DFT results

- V$_4$W [R$\bar{3}$m]: PET-OMat-S (machine-learned potential) shear modulus (Hill average) 30.75 GPa, Young's modulus (Hill average) 87.51 GPa, elastic constant C11 229.3 GPa, elastic constant C12 164.5 GPa, elastic constant C13 174.3 GPa, elastic constant C33 216.2 GPa
- γ-MgH2 [Pbcn], started as Pbcn: r2SCAN shear modulus (Hill average) 37.04 GPa, Young's modulus (Hill average) 89.75 GPa, energy relative to the rutile structure 2.13 meV/atom, Poisson's ratio (Hill average) 0.212, longitudinal speed of sound in a polycrystal 8.254 km/s
- RbAlO2 [I-42d]: MACE-MPA-0 (machine-learned potential) shear modulus (Hill average) 30.08 GPa, Young's modulus (Hill average) 78.86 GPa, elastic constant C11 147.8 GPa, elastic constant C12 17.34 GPa, elastic constant C13 54.29 GPa, elastic constant C33 84.13 GPa
- MnCo$_3$Ni [Cm]: MEAM (force field) shear modulus (Hill average) 73.91 GPa, Young's modulus (Hill average) 196.1 GPa, highest zone-centre vibration of the computed cell 285.5 cm⁻¹, energy of mixing from MnNi4 and MnCo4 in the I4/m structure -6.804 meV/atom, Poisson's ratio (Hill average) 0.327, longitudinal speed of sound in a polycrystal 5.773 km/s
- Ba$_2$La$_2$O$_2$Se$_3$ [C2/m]: SevenNet-0 (machine-learned potential) shear modulus (Hill average) 16.51 GPa, Young's modulus (Hill average) 42.64 GPa, highest zone-centre vibration of the computed cell 510.6 cm⁻¹, Poisson's ratio (Hill average) 0.292, longitudinal speed of sound in a polycrystal 3.254 km/s, transverse speed of sound in a polycrystal 1.765 km/s
- chalcopyrite ZnGeSb$_2$: PBEsol shear modulus (Hill average) 27.65 GPa, Young's modulus (Hill average) 70.49 GPa, elastic constant C11 77.80 GPa, elastic constant C12 39.31 GPa, elastic constant C13 39.29 GPa, elastic constant C33 77.69 GPa
- RbKP$_2$F$_8$ [C2]: PET-MAD-S 1.6 (machine-learned potential) shear modulus (Hill average) 3.62 GPa, Young's modulus (Hill average) 10.16 GPa, Poisson's ratio (Hill average) 0.402, longitudinal speed of sound in a polycrystal 2.834 km/s, transverse speed of sound in a polycrystal 1.149 km/s, elastic Debye temperature 150.4 K
- pyrite-type MgSe$_2$ [Pa$\bar{3}$]: PBEsol shear modulus (Hill average) 30.29 GPa, Young's modulus (Hill average) 76.76 GPa, elastic constant C11 98.05 GPa, elastic constant C12 33.37 GPa, elastic constant C44 28.99 GPa, highest zone-centre vibration of the computed cell 266.4 cm⁻¹
- OsNi5 [Cmmm]: MACE-MPA-0 (machine-learned potential) shear modulus (Hill average) 106.6 GPa, Young's modulus (Hill average) 277.4 GPa, Poisson's ratio (Hill average) 0.302, longitudinal speed of sound in a polycrystal 5.693 km/s, transverse speed of sound in a polycrystal 3.034 km/s, elastic Debye temperature 446.3 K
- TiZrO$_4$ [Pmc2$_1$]: PBEsol shear modulus (Hill average) 22.07 GPa, Young's modulus (Hill average) 54.40 GPa, Poisson's ratio (Hill average) 0.233, longitudinal speed of sound in a polycrystal 4.559 km/s, transverse speed of sound in a polycrystal 2.692 km/s [experiment: TiZrO4 (alloy, Pbcn): Young's modulus = 161 GPa (impulse excitation on ceramics of several porosities)]
- Ca2MgS3 [Cc]: MACE-MPA-0 (machine-learned potential) shear modulus (Hill average) 10.37 GPa, Young's modulus (Hill average) 28.78 GPa, Poisson's ratio (Hill average) 0.387, longitudinal speed of sound in a polycrystal 5.381 km/s, transverse speed of sound in a polycrystal 2.307 km/s, elastic Debye temperature 254.1 K
- In$_2$IBr [P$\bar{1}$]: PET-OMat-S+D3(BJ) (machine-learned potential) shear modulus (Hill average) 5.03 GPa, Young's modulus (Hill average) 13.45 GPa, Poisson's ratio (Hill average) 0.339
- NbZn$_2$Al [P4/mmm]: PET-OMAD-S (machine-learned potential) shear modulus (Hill average) 81.88 GPa, Young's modulus (Hill average) 201.3 GPa, elastic constant C11 223.6 GPa, elastic constant C12 72.54 GPa, elastic constant C13 77.88 GPa, elastic constant C33 211.1 GPa
- Nb$_3$Co$_2$Al$_3$ [P$\bar{6}$2m]: PET-OMat-S (machine-learned potential) shear modulus (Hill average) 41.61 GPa, Young's modulus (Hill average) 114.6 GPa, elastic constant C11 229.9 GPa, elastic constant C12 97.08 GPa, elastic constant C13 140.4 GPa, elastic constant C33 177.8 GPa
- scheelite SrWO4 [I41/a]: PBEsol shear modulus (Hill average) 31.87 GPa, Young's modulus (Hill average) 83.26 GPa, elastic constant C11 119.8 GPa, elastic constant C12 64.63 GPa, elastic constant C13 44.22 GPa, elastic constant C33 104.6 GPa
- Ag$_2$HgGeTeS$_3$ [Cm]: MACE-MPA-0 (machine-learned potential) shear modulus (Hill average) 11.68 GPa, Young's modulus (Hill average) 31.74 GPa, highest zone-centre vibration of the computed cell 311.2 cm⁻¹, energy of mixing from Ag2HgGeS4 and Ag2HgGeTe4 in the I-42m structure 10.10 meV/atom, Poisson's ratio (Hill average) 0.359, longitudinal speed of sound in a polycrystal 3.059 km/s
- Mg3BN3 [P4/mmm], at 10 GPa: r2SCAN shear modulus (Hill average) 52.29 GPa, Young's modulus (Hill average) 141.9 GPa, elastic constant C11 364.6 GPa, elastic constant C13 75.41 GPa, elastic constant C33 345.0 GPa
- ZrAgGa2 [P4/mmm]: MACE-MPA-0 (machine-learned potential) shear modulus (Hill average) 50.40 GPa, Young's modulus (Hill average) 129.2 GPa, elastic constant C11 140.5 GPa, elastic constant C12 64.86 GPa, elastic constant C13 79.72 GPa, elastic constant C33 167.1 GPa
- TiNbAl6 [Cmmm]: MACE-MPA-0 (machine-learned potential) shear modulus (Hill average) 100.2 GPa, Young's modulus (Hill average) 243.2 GPa, Poisson's ratio (Hill average) 0.214, longitudinal speed of sound in a polycrystal 8.240 km/s, transverse speed of sound in a polycrystal 4.972 km/s, elastic Debye temperature 656.4 K
- VPdGa [P$\bar{6}$2m]: MACE-MPA-0 (machine-learned potential) shear modulus (Hill average) 48.24 GPa, Young's modulus (Hill average) 128.0 GPa, elastic constant C11 222.7 GPa, elastic constant C12 117.5 GPa, elastic constant C13 62.49 GPa, elastic constant C33 191.1 GPa
- LiScSTe [Cc]: SevenNet-l3i5 (machine-learned potential) shear modulus (Hill average) 9.68 GPa, Young's modulus (Hill average) 26.22 GPa, Poisson's ratio (Hill average) 0.354, longitudinal speed of sound in a polycrystal 3.721 km/s, transverse speed of sound in a polycrystal 1.770 km/s, elastic Debye temperature 194.3 K
- V$_6$Mo$_3$ZnRu$_2$ [Immm]: MACE-MPA-0 (machine-learned potential) shear modulus (Hill average) 85.90 GPa, Young's modulus (Hill average) 230.7 GPa, Poisson's ratio (Hill average) 0.343, longitudinal speed of sound in a polycrystal 6.503 km/s, transverse speed of sound in a polycrystal 3.183 km/s, elastic Debye temperature 441.1 K
- Sc$_4$AgZn [P4/mmm]: MACE-MPA-0 (machine-learned potential) shear modulus (Hill average) 28.38 GPa, Young's modulus (Hill average) 72.21 GPa, elastic constant C11 80.67 GPa, elastic constant C12 34.46 GPa, elastic constant C13 44.79 GPa, elastic constant C33 66.08 GPa
- CdPbC$_4$N$_4$S$_4$ [C2]: PBEsol shear modulus (Hill average) 5.06 GPa, Young's modulus (Hill average) 13.21 GPa, Poisson's ratio (Hill average) 0.305, longitudinal speed of sound in a polycrystal 2.344 km/s, transverse speed of sound in a polycrystal 1.240 km/s
- Ti$_6$Ga$_2$O [P$\bar{3}$m1]: MACE-MPA-0 (machine-learned potential) (remark: doubtful: the cell is unstable against strain in DFT) shear modulus (Hill average) 66.42 GPa, Young's modulus (Hill average) 173.1 GPa, elastic constant C11 223.8 GPa, elastic constant C12 115.3 GPa, elastic constant C13 94.27 GPa, elastic constant C33 263.4 GPa
- CdHg4Te5 [R3m]: PET-MAD-S 1.6 (machine-learned potential) shear modulus (Hill average) 8.65 GPa, Young's modulus (Hill average) 24.12 GPa, elastic constant C11 54.85 GPa, elastic constant C12 31.55 GPa, elastic constant C13 27.01 GPa, elastic constant C33 59.63 GPa [experiment: Hg0.8Cd0.2Te (alloy, F-43m): Young's modulus = 48.1 GPa (single crystal, (111) face, Bridgman-grown)]
- LaIrAs$_2$ [R$\bar{3}$m]: PET-MAD-S 1.6 (machine-learned potential) shear modulus (Hill average) 54.98 GPa, Young's modulus (Hill average) 139.5 GPa, elastic constant C11 214.1 GPa, elastic constant C12 68.01 GPa, elastic constant C13 64.65 GPa, elastic constant C33 118.3 GPa
- Ga$_2$AlB$_3$N$_2$Sb$_4$ [Cm]: PET-MAD-S 1.6 (machine-learned potential) shear modulus (Hill average) 34.11 GPa, Young's modulus (Hill average) 89.79 GPa, Poisson's ratio (Hill average) 0.316, longitudinal speed of sound in a polycrystal 4.790 km/s, transverse speed of sound in a polycrystal 2.485 km/s, elastic Debye temperature 316.6 K
- Li$_2$Pb$_2$Se$_3$ [C2/m]: PET-OMAD-S (machine-learned potential) shear modulus (Hill average) 13.81 GPa, Young's modulus (Hill average) 34.18 GPa, highest zone-centre vibration of the computed cell 364.2 cm⁻¹, Poisson's ratio (Hill average) 0.238, longitudinal speed of sound in a polycrystal 2.496 km/s, transverse speed of sound in a polycrystal 1.464 km/s
- Al$_2$SnSi$_3$O$_{11}$ [P1]: SevenNet-0+D3(BJ) (machine-learned potential) shear modulus (Hill average) 29.80 GPa, Young's modulus (Hill average) 76.21 GPa, highest zone-centre vibration of the computed cell 1085 cm⁻¹, Poisson's ratio (Hill average) 0.279
- TiZrCGe [P$\bar{6}$m2]: MACE-MPA-0 (machine-learned potential) shear modulus (Hill average) 78.30 GPa, Young's modulus (Hill average) 199.4 GPa, elastic constant C11 252.2 GPa, elastic constant C12 101.2 GPa, elastic constant C13 102.8 GPa, elastic constant C33 207.2 GPa
- D019 YMg$_3$ [P6$_3$/mmc]: PET-OMAD-S (machine-learned potential) shear modulus (Hill average) 24.34 GPa, Young's modulus (Hill average) 60.59 GPa, elastic constant C11 73.79 GPa, elastic constant C12 30.70 GPa, elastic constant C13 15.17 GPa, elastic constant C33 86.17 GPa